DFT (PBEsol) run on Cs2CoSe2 (space group Ibam), -0.8% biaxial strain in the (100) plane (remark: not the ground state) finished: calculated energy gap = 0.00 eV
DFT (PBE) run on WTiC (space group Pna2_1), +1.5% biaxial strain in the (001) plane finished: calculated energy gap = 0.00 eV
r2SCAN meta-GGA run on CaZn2Sb2 (space group P-3m1), at 0.5 GPa (remark: doubtful: the gap is so narrow that the bands may be crossed or inverted) finished: calculated energy gap = 0.13 eV; vs experiment: CaZn2Sb2 (P-3m1) at ambient pressure: band gap = 0.26 eV (polycrystal, thermal gap from the Seebeck maximum)
DFT (PBEsol) run on InGaSTe (space group Pmn21), +3% uniaxial strain along [100], other dimensions held (remark: doubtful) finished: calculated energy gap = 0.79 eV
MS2 run on Hf2P (space group P-62m), -1.5% biaxial strain in the (0001) plane finished: calculated energy gap = 0.00 eV
WC run on BaAu2Se2 (space group I4/mmm) finished: calculated energy gap = 0.00 eV
r2SCAN meta-GGA run on CsPbBr2Cl (space group P4/mmm), -0.8% biaxial strain in the (100) plane finished: calculated energy gap = 1.99 eV; vs experiment: unstrained CsPbBr2Cl (phase not stated): band gap = 2.57 eV (polycrystal)
DFT (PBEsol) run on HfSn3S6Se2 (space group Cm), on the lattice of TiSn3S6Se2 finished: calculated energy gap = 0.21 eV
HSE06@PBE run on In2Ga3AlN6 (space group Pm), -0.75% biaxial strain in the (001) plane finished: calculated energy gap = 1.60 eV
HSE06@PBE run on RbCl (space group Fm-3m), on the lattice of KCl finished: calculated energy gap = 6.74 eV; vs experiment: unstrained RbCl (NaCl type, Fm-3m): band gap = 8.2 eV
DFT-LDA run on Ba3B2As4 (space group P2_12_12_1) finished: calculated energy gap = 1.26 eV
AM05 run on NbAl5 (space group P6_322) finished: calculated energy gap = 0.00 eV
HSE06@PBE run on In6TeSSe4, two-dimensional (2D) nanosheet, +0.8% uniaxial strain in its plane, at right angles to a shortest lattice vector finished: calculated energy gap = 2.11 eV
DFT (PBEsol) run on double perovskite Cs2AgAsCl6, +2.4% uniaxial strain along [001] finished: calculated energy gap = 1.13 eV
DFT (PBE) run on SrMg2Bi2 (space group P-3m1) (remark: doubtful) finished: calculated energy gap = 0.41 eV
HSE06@PBE run on Ca2AuN (space group Fm-3m) finished: calculated energy gap = 0.94 eV
PBEsol+D4 run on hexagonal Na3Bi (space group P6_3/mmc) finished: calculated energy gap = 0.00 eV; vs experiment: Na3Bi (monolayer (single triple layer), (001) oriented, P63/mmc): band gap = 0.44 eV (monolayer, film, 5 K, scanning tunnelling spectroscopy)
HSE06@PBE run on BaSrZr2O6 (space group Fm-3m), +3.38% shear strain between [110] and [001] finished: calculated energy gap = 4.99 eV
DFT-LDA run on chalcopyrite CuGaS2 (space group I-42d) finished: calculated energy gap = 0.76 eV; vs experiment: band gap = 2.4 eV (chalcopyrite, direct)
r2SCAN meta-GGA run on Lu2CoAl8 (space group P4/mmm) finished: calculated energy gap = 0.00 eV
GW (G₀W₀@PBEsol) run on Mg2CdSnO4 (space group Pm) finished: calculated energy gap = 1.50 eV
DFT (PBE) run on Ti2S3Se, two-dimensional (2D) nanosheet, -2% uniaxial strain along a shortest lattice vector finished: calculated energy gap = 0.29 eV
HSE03 run on ceria (CeO2) (space group Fm-3m) finished: calculated energy gap = 3.42 eV; vs experiment: band gap = 3.2 eV (fluorite, single crystal, UV-visible absorption)
DFT (PBE) run on Pb4HfO6 (space group R-3c) finished: calculated energy gap = 1.59 eV
r2SCAN meta-GGA run on La8N4Te3Se3 (space group Pm) finished: calculated energy gap = 1.00 eV
optB88-vdW run on Ge4S7Se (space group R3m), on the lattice of Sn4S7Se finished: calculated energy gap = 0.17 eV
SCAN run on h-BN (space group P63/mmc) finished: calculated energy gap = 4.00 eV; vs experiment: band gap = 6.1 eV (h-BN)
DFT (PBEsol) run on CrMnPGe (space group Cm) (remark: doubtful) finished: calculated energy gap = 0.00 eV
WC run on InScO3 (space group R3c) finished: calculated energy gap = 2.59 eV
HSE06 hybrid DFT run on Pb2SSe (space group R-3m), -1.5% uniaxial strain along [1-100], other dimensions held finished: calculated energy gap = 0.79 eV; vs experiment: unstrained PbS0.5Se0.5 (alloy, Fm-3m): band gap = 0.33 eV (300 K)
PBE+D3 run on B2NP (space group Cmm2) finished: calculated energy gap = 0.66 eV
PBE+D3(BJ) run on AlCu2InO4 (space group P-3m1), -2.4% biaxial strain in the (0001) plane finished: calculated energy gap = 0.54 eV